Simulation summary

Fe₂Pt (Fd3̄m), V_Fe⁰, 24-site supercell by r2SCAN -> mean density of states in a window of roughly ±0.4 eV centred on E_F 0.512 states/eV per atom, spin polarization around the Fermi energy -51.73 %, total spin magnetic moment of the cell 45.69 μB, maximum site-projected spin moment 2.990 μB
Mg₂In₉Sn (P4/mmm), Al_Mg, 1 out of 4 by optPBE-vdW -> mean density of states in a window of roughly ±0.4 eV centred on E_F 0.433 states/eV per atom
Ba₃ZrTa₂O₉ (P4/mmm), S_O (site 2 of 4), 1 out of 18 by r2SCAN -> mean density of states in a window of roughly ±0.4 eV centred on E_F 0.190 states/eV per atom
Pd₃Au₈ (C2/m) by PBEsol -> mean density of states in a window of roughly ±0.4 eV centred on E_F 0.320 states/eV per atom, Voigt–Reuss–Hill shear modulus 42.70 GPa, VRH-averaged elastic modulus E 118.9 GPa, ν_H 0.393, v_L (polycrystal) 3.705 km/s, S-wave velocity of the polycrystalline material 1.558 km/s
PtPdNi2Ge4 (Pm), Ga substituting for Pt, 1 in 4 by HSE12s -> mean density of states in a window of roughly ±0.4 eV centred on E_F 0.253 states/eV per atom
Sr₂CaAl₉ (R3̄m), Y_Sr, 1 out of 8 by HSE06 -> mean density of states in a window of roughly ±0.4 eV centred on E_F 0.349 states/eV per atom
ZrPdZn11 (P-1), neutral Pd-on-Zn antisite (next to 1 Pd, 9 Zn and 2 Zr), 26-atom cell by r2SCAN -> mean density of states in a window of roughly ±0.4 eV centred on E_F 0.324 states/eV per atom
HfZrTaTe6 (Cm) by r2SCAN+D3(BJ) -> mean density of states in a window of roughly ±0.4 eV centred on E_F 0.432 states/eV per atom
LaYGe3 (C2/c), Ca substituting for Y, 1 in 6 by r2SCAN -> mean density of states in a window of roughly ±0.4 eV centred on E_F 0.477 states/eV per atom
Ru₂CoCu₂Al₅ (P4mm) by LDA -> mean density of states in a window of roughly ±0.4 eV centred on E_F 0.443 states/eV per atom, maximum site-projected spin moment 0.003 μB
CuAu-type NiPt by mBEEF (remark: doubtful: the cells may be in different spin or electronic states, so their differences needn't come from the stated change) -> mean density of states in a window of roughly ±0.4 eV centred on E_F 0.934 states/eV per atom, spin polarization around the Fermi energy -53.19 %, maximum site-projected spin moment 1.009 μB [observed: Ni0.5Pt0.5 (alloy, Fm-3m): ordered moment 0.28 μB (for Ni, magnetic diffuse neutron scattering)]
CaAg₄P₂ (Cmmm), Si_P, 12.5% Si substitution by r2SCAN+D3(BJ) -> mean density of states in a window of roughly ±0.4 eV centred on E_F 0.227 states/eV per atom